First-principles data

MgTa2Mn (#129) was studied in r2SCAN, where its density equals 10.66 g/cm3, its energy relative to competing phases equals 37 meV atom⁻¹, its atomisation energy per atom equals 5.24 eV atom⁻¹ and its density of states at the Fermi level equals 0.40 per eV per atom. K3SrF5 (Cmc21) was studied in r2SCAN+rVV10, where its average volume per atom equals 17 A^3/atom. Zr2Mn3Si (#194) was studied in r2SCAN (remark: the magnetic order is undecided), where its maximum local magnetic moment equals 3.25 μB, its magnetization equals 0.00 T, its absolute spin polarisation at the Fermi level equals 0.00 % and its energy gain of the FM state over the most stable alternative spin configuration equals -46 meV per magnetic atom. Within r2SCAN, ZrCo5Rh4 (#83) is found to have an incompressibility of 202 GPa. Al3O4(OH) (#9) was studied in HSE06, where its calculated min. direct gap equals 7.96 eV. Within r2SCAN, GeRu2O6 (P-421m) is found to have a formation energy from the elements of -1.4 eV atom⁻¹. NaAgF2 (#156) was studied in r2SCAN, where its net magnetization equals 0.0 μB per atom. FeCo3 (#123) was studied in r2SCAN, where its modulus of rigidity (G) equals 109 GPa and its Young modulus equals 277 GPa. Re3Ge (Pm-3n) was studied in r2SCAN, where its net magnetization equals 0.0 μB per atom. Li4NbO5 (#15) was studied in spin-polarised G0W0@HSE06, where its HSE06+G0W0 offset of the lowest empty d level above the conduction band minimum equals 2.80 eV. Au2O3 (#2) (NM calculation) was studied in r2SCAN, where its formation energy from the elements equals -0.1 eV atom⁻¹. Experimentally, Au2O3 (Fdd2) has a formation enthalpy of -13 kJ/mol (by differential scanning calorimetry). Within SCAN, Au2TaSbO6 (#12) is found to have a formation energy from the elements of -1.5 eV atom⁻¹.